DFT results

Task: estimate the PET-OMAD-S (machine-learned potential) result for tetragonal Hg2 Sb1 Zr1 (I-4m2, #119).
Answer: shear modulus (Hill average) 30.60 GPa, Young's modulus (Hill average) 82.50 GPa, elastic constant C11 114.7 GPa, elastic constant C12 87.82 GPa, elastic constant C13 69.80 GPa and elastic constant C33 130.2 GPa

Task: estimate the rVV10 result for triclinic C38H40Cl6N6O2S2 (P-1, #2) (pressure: 0.5 GPa) (remark: without LO-TO splitting).
Answer: highest zone-center phonon 3117 cm-1

Task: estimate the rMS-RPBEl result for tetragonal Pt4 S1 (P-421c, #114) (pressure: 2.5 GPa).
Answer: volume 14.8 Å³/atom

Q: What does DFT-PBEsol give for Sr2AgHgBi2 (P3m1) (-1.5% biaxial strain in the (0001) plane)?
A: The calculated band gap is 0.00 eV.

Q: What does DFT-r2SCAN give for tetragonal Au1 Cs5 O2 Te1 (P4/mmm, #123) (remark: doubtful)?
A: The electron effective mass is 1.03 m_e.

Task: estimate the DFT-PBEsol result for trigonal Mg1 O6 V2 (P-31m, #162).
Answer: volume 10.1 Å³/atom
In experiments on Mg1 O6 V2 (C2/m), the volume is 11.28 Å³/atom (diffraction).

Task: estimate the DD-r2SCANH result for orthorhombic La2 O4 Pb1 (Cmcm, #63).
Answer: calculated smallest direct gap 4.579 eV

Q: What does AM05 give for tetragonal Os4 Pd5 (I4/mmm, #139)?
A: The calculated band gap is 0.00 eV.

Q: What does MS0 give for OsS2Br12 (C2/m)?
A: The largest spin moment on one atom is 1.420 μB.

Task: estimate the DFT-PBEsol result for In2Ga2PSb3 (P3m1) (on the lattice of In2Ga2AsSb3).
Answer: calculated band gap 0.00 eV

Task: estimate the MS2 result for rhombohedral B4 In1 N1 P4 (R3m, #160) (lattice parameters set to GaB4NP4 values).
Answer: density of states within about 0.2 eV of the Fermi level 0.223 states/eV per atom

Task: estimate the DFT-PBEsol result for FeCoSe3 (Cmc21).
Answer: calculated band gap 0.00 eV

Q: What does DFT-PBEsol give for trigonal Mg1 O6 Sn1 Zn4 (P3, #143)?
A: The calculated smallest direct gap is 1.906 eV.

Q: What does DFT-HSE06 give for orthorhombic inverse perovskite Ca3SiO (Pnma, #62) ([100] axis strained uniaxially by -1.5%)?
A: The volume is 20.7 Å³/atom.
As measured, unstrained Ca3SiO (Pnma) has a volume of 20.98 Å³/atom (diffraction).

Q: What does DFT-HSE06 give for Sc5HfN6 (C2/m) (-1.5% uniaxial strain along [100])?
A: The calculated band gap is 0.00 eV.

Q: What does optB88-vdW give for rhombohedral Li2 Na1 Rh3 Te6 (R-3, #148) (remark: doubtful: it includes the strain energy of another functional's geometry)?
A: The formation energy is -0.57 eV/atom.